{"formula": "Sc12Ga4CN15", "sg": "R3m", "xc": "PBE", "calculated widest DOS gap near the Fermi level EF [eV]": 0.410, "calculated HOMO-LUMO gap [eV]": 0.000}
{"formula": "rhombohedral La2 O6 Ti1 Zn1", "sg": "R-3", "experiment": "La2 O6 Ti1 Zn1 (P21/c): band gap = 3.9 eV (powder, diffuse reflectance)", "xc": "PBEsol", "calculated widest DOS gap near the Fermi level EF [eV]": 3.076, "calculated HOMO-LUMO gap [eV]": 3.076}
{"formula": "Sc2InAlO6", "sg": "R3", "case": "neutral Sc vacancy (site 2 of 2), 40-atom cell", "xc": "BLYP", "calculated widest DOS gap near the Fermi level EF [eV]": 3.165, "calculated HOMO-LUMO gap [eV]": 0.266}
{"formula": "SnSi9", "sg": "Cm", "xc": "RPBE", "calculated widest DOS gap near the Fermi level EF [eV]": 0.521, "calculated HOMO-LUMO gap [eV]": 0.521}
{"formula": "HfSnS4", "sg": "P3m1", "case": "Zr substituting for Hf, 1 in 4", "xc": "HSE06@PBE", "calculated widest DOS gap near the Fermi level EF [eV]": 2.040, "calculated HOMO-LUMO gap [eV]": 2.040}
{"formula": "rhombohedral C5 Pb1 Si4", "sg": "R3m", "case": "neutral lead-on-silicon antisite (site 4 of 4), 30-atom cell", "xc": "PBE", "calculated widest DOS gap near the Fermi level EF [eV]": 0.301, "calculated HOMO-LUMO gap [eV]": 0.301}
{"formula": "altaite (lead monotelluride)", "case": "substitutional bismuth on the lead site, 1 in 16", "experiment": "undoped PbTe (Fm-3m): band gap = 0.31 eV (direct)", "xc": "LDA", "calculated widest DOS gap near the Fermi level EF [eV]": 0.361, "calculated HOMO-LUMO gap [eV]": 0.000}
{"formula": "WO3", "sg": "Pm-3m", "case": "F substituting for O, 1 in 24", "experiment": "undoped WO3 (phase not stated): band gap = 2.7 eV (indirect, approximate)", "xc": "PBEsol", "calculated widest DOS gap near the Fermi level EF [eV]": 0.481, "calculated HOMO-LUMO gap [eV]": 0.000}
{"formula": "trigonal S1 Se1 Sn1", "sg": "P3m1", "experiment": "S1 Se1 Sn1 (alloy, P-3m1): band gap = 1.59 eV (nanostructure, diffuse reflectance)", "xc": "HSE06@PBE", "calculated widest DOS gap near the Fermi level EF [eV]": 1.434, "calculated HOMO-LUMO gap [eV]": 1.434}
{"formula": "monoclinic Al6 N8 Si1 Zn1", "sg": "Pm", "case": "neutral zinc-on-nitrogen antisite (site 5 of 6), 32-atom cell", "xc": "PBE", "calculated widest DOS gap near the Fermi level EF [eV]": 1.413, "calculated HOMO-LUMO gap [eV]": 0.263}
{"formula": "α-lithium aluminium oxide", "sg": "R-3m", "case": "substitutional cadmium on the lithium site, 1 in 16", "xc": "LDA", "calculated widest DOS gap near the Fermi level EF [eV]": 5.094, "calculated HOMO-LUMO gap [eV]": 0.000}
{"formula": "tetragonal I1 Mg1 Sc1 Se2", "sg": "I-4m2", "case": "substitutional zirconium on the scandium site, 1 in 5", "xc": "BLYP", "calculated widest DOS gap near the Fermi level EF [eV]": 1.594, "calculated HOMO-LUMO gap [eV]": 0.000}
{"formula": "orthorhombic lithium bisulfide", "sg": "Pmc21", "xc": "PBEsol", "calculated widest DOS gap near the Fermi level EF [eV]": 3.264, "calculated HOMO-LUMO gap [eV]": 3.264}
{"formula": "indium(II) selenide", "case": "2D sheet", "xc": "PBE0@PBE", "calculated widest DOS gap near the Fermi level EF [eV]": 3.031, "calculated HOMO-LUMO gap [eV]": 3.031}
{"formula": "hexagonal tungsten(IV) sulfide", "sg": "P63/mmc", "case": "substitutional chlorine on the sulfur site, 1 in 16", "experiment": "undoped WS2 (2H, P63/mmc): band gap = 1.35 eV (bulk)", "xc": "PBE0", "calculated widest DOS gap near the Fermi level EF [eV]": 0.794, "calculated HOMO-LUMO gap [eV]": 0.000, "cell spin magnetic moment [Bohr magnetons]": 1, "maximum site-projected spin moment [Bohr magnetons]": 0.238}
{"formula": "GeSi7", "sg": "C2/m", "case": "In substituting for Si (site 5 of 5), 3.57% In", "xc": "WC", "calculated widest DOS gap near the Fermi level EF [eV]": 0.403, "calculated HOMO-LUMO gap [eV]": 0.000}
{"formula": "tetragonal Cu1 O6 Pb2 Te1", "sg": "I4/m", "case": "substitutional fluorine on the oxygen site (1-fold site), 1 in 30", "xc": "HSE06", "calculated widest DOS gap near the Fermi level EF [eV]": 1.903, "calculated HOMO-LUMO gap [eV]": 0.129, "cell spin magnetic moment [Bohr magnetons]": 4, "maximum site-projected spin moment [Bohr magnetons]": 0.764}
{"formula": "monoclinic Nb1 O8 Ta1 Y2", "sg": "C2", "case": "substitutional scandium on the yttrium site (site 1 of 2), 1 in 4", "xc": "r2SCAN", "calculated widest DOS gap near the Fermi level EF [eV]": 3.928, "calculated HOMO-LUMO gap [eV]": 3.928}
{"formula": "tetragonal Al4 As1 P3", "sg": "I-42m", "case": "substitutional tin on the arsenic site, under -0.5% of biaxial strain in the (001) plane, 1 in 4", "xc": "HSE06", "calculated widest DOS gap near the Fermi level EF [eV]": 0.436, "calculated HOMO-LUMO gap [eV]": 0.000, "maximum site-projected spin moment [Bohr magnetons]": 0.403}
{"formula": "hexagonal tin monocarbide", "sg": "P63mc", "xc": "PBE", "calculated widest DOS gap near the Fermi level EF [eV]": 0.679, "calculated HOMO-LUMO gap [eV]": 0.679}
{"formula": "monoclinic Bi2 S3 Sb2 Te3", "sg": "Cm", "case": "neutral tellurium-on-sulfur antisite (site 3 of 3), 30-atom cell", "xc": "HSE06@PBE", "calculated widest DOS gap near the Fermi level EF [eV]": 0.573, "calculated HOMO-LUMO gap [eV]": 0.573}
{"formula": "In3Ga5N8", "sg": "P3m1", "case": "neutral In-on-Ga antisite (site 5 of 5), 48-atom cell", "xc": "r2SCAN", "calculated widest DOS gap near the Fermi level EF [eV]": 0.511, "calculated HOMO-LUMO gap [eV]": 0.511}
{"formula": "half-Heusler ScAuSn", "xc": "HSE06", "calculated widest DOS gap near the Fermi level EF [eV]": 0.318, "calculated HOMO-LUMO gap [eV]": 0.318}
{"formula": "tetragonal Ge5 N8 Si1", "sg": "I-4", "case": "substitutional sulfur on the nitrogen site (next to 3 Ge), 6.25% S", "xc": "revPBE+D3(BJ)", "calculated widest DOS gap near the Fermi level EF [eV]": 1.221, "calculated HOMO-LUMO gap [eV]": 0.000}
{"formula": "rhombohedral Ge1 Mg4 Si1", "sg": "R-3m", "case": "substitutional lithium on the magnesium site (next to 1 Ge and 3 Si), under +1.6% of biaxial strain in the (0001) plane ({111} on the underlying cubic axes), 6.25% Li", "xc": "SCAN", "calculated widest DOS gap near the Fermi level EF [eV]": 0.287, "calculated HOMO-LUMO gap [eV]": 0.000}
{"formula": "monoclinic Hg2 S5 Zn3", "sg": "Cm", "case": "neutral sulfur vacancy (site 2 of 5), 30-atom cell", "xc": "r2SCAN", "calculated widest DOS gap near the Fermi level EF [eV]": 0.897, "calculated HOMO-LUMO gap [eV]": 0.897}
{"formula": "monoclinic Bi4 Se3 Te3", "sg": "Pm", "case": "neutral bismuth vacancy (site 3 of 8), 40-atom cell", "xc": "PBE+D3", "calculated widest DOS gap near the Fermi level EF [eV]": 0.242, "calculated HOMO-LUMO gap [eV]": 0.000}
{"formula": "triclinic Sb4 Se1 Te5", "sg": "P1", "xc": "PBE0", "calculated widest DOS gap near the Fermi level EF [eV]": 0.779, "calculated HOMO-LUMO gap [eV]": 0.779}
{"formula": "Mo4 S1 Se7", "case": "neutral molybdenum vacancy (next to 6 Se) in a sheet, 36-atom cell", "xc": "HSE06", "calculated widest DOS gap near the Fermi level EF [eV]": 0.807, "calculated HOMO-LUMO gap [eV]": 0.475, "maximum site-projected spin moment [Bohr magnetons]": 0.264}
{"formula": "monoclinic Mo1 S2 Se2 W1", "sg": "Pm", "case": "substitutional vanadium on the molybdenum site (site 2 of 2), 1 in 4", "experiment": "Mo1 S2 Se2 W1 (alloy, P63/mmc): optical gap = 1.74 eV (nanostructure, UV-Vis absorbance)", "xc": "PBE", "remark": "doubtful", "calculated widest DOS gap near the Fermi level EF [eV]": 0.569}
{"formula": "orthorhombic Se1 Te2 Zn3", "sg": "Cmc21", "xc": "HSE06@PBE", "calculated widest DOS gap near the Fermi level EF [eV]": 1.768, "calculated HOMO-LUMO gap [eV]": 1.768}
{"formula": "tetragonal Mg1 O2 Zn1", "sg": "P-4m2", "experiment": "Mg1 O2 Zn1 (alloy, P63mc): band gap = 4.5 eV (film)", "xc": "r²SCANh", "calculated widest DOS gap near the Fermi level EF [eV]": 3.509, "calculated HOMO-LUMO gap [eV]": 3.509}